Calculated properties

We ran optB86b-vdW on SbI3Br2Cl6 (space group P-1, #2) and found that its theoretical density is 3.71 g cm⁻³ and its energy above the convex hull of competing phases is 16 meV/atom.
We ran r²SCAN on CaMgCu2As2 (space group P2_1/m, #11) and found that its net magnetic moment μ is 0.00 Bohr magnetons per atom.
We ran r²SCAN on ordered Hf0.5Ti0.5IrSn (space group P-6, #174) and found that its volume per atom is 18.3 Å3/atom.
We ran DD-r2SCANH with spin-orbit coupling on ordered AuTe0.5S0.5 (space group Pmn2_1, #31) and found that its DD-r²SCANH direct–fundamental gap difference E_g,dir − E_g is 0.48 eV.
We ran r²SCAN on Mg2Ti2C (space group P-3m1, #164) and found that its computed band gap is 0.00 eV.
When PbSn2IF5 (space group Cm, #8) is calculated with optB86b-vdW, the net magnetic moment μ is 0.00 Bohr magnetons per atom.
We ran r²SCAN on barium zinc tungstate (space group P6_3mc, #186) and found that its computed band gap is 3.67 eV.
In experiments on Si (Fd-3m), the volume is 20.02 Å³/atom (298 K, diffraction). When bct5 silicon (space group I4/mmm, #139) is calculated with r²SCAN, the volume per atom is 17.5 Å3/atom.
When Nb2VO4 (space group P-3m1) is calculated with r²SCAN, the theoretical density is 6.26 g cm⁻³, the energy above the convex hull of competing phases is 232 meV/atom and the crystal binding energy relative to isolated atoms is 6.40 eV per atom.
We ran HSE on sodium dihydrogen phosphide (space group I-4, #82) and found that its computed band gap is 3.40 eV.
When TmNi2B2 (space group C2/c) is calculated with GGA-PBE, the theoretical density is 8.41 g cm⁻³, the energy above the convex hull of competing phases is 158 meV/atom and the density of states at the Fermi level is 0.44 per eV per atom.
When CsCuP2S6 (space group C2, #5) is calculated with r2SCAN+rVV10, the volume per atom is 24.1 Å3/atom.
We ran r²SCAN on YThFe4Ge2Si2 (space group P4/mmm, #123) (remark: the magnetic order is undecided) and found that its maximum on-site magnetic moment is 2.76 Bohr magnetons, its magnetization is 0.00 T, its magnitude of the spin polarisation P at the Fermi energy is 0.0 % and its energy advantage of parallel spin alignment over the best alternative arrangement is -3.3 meV per magnetic atom.
We ran r2SCAN+rVV10 on In2TeCl6 (space group Fm-3m) and found that its E_f is -0.90 eV per atom.
We ran r2SCAN+U+rVV10 on V3Cl5F (space group P-1) and found that its maximum on-site magnetic moment is 2.44 Bohr magnetons, its magnetization is 0.00 T and its energy advantage of parallel spin alignment over the best alternative arrangement is -72 meV per magnetic atom.
We ran GGA-PBE on La5Os2Bi (space group I4/mcm, #140) (no spin) and found that its theoretical density is 8.96 g cm⁻³, its crystal binding energy relative to isolated atoms is 5.45 eV per atom and its density of states at the Fermi level is 1.00 per eV per atom.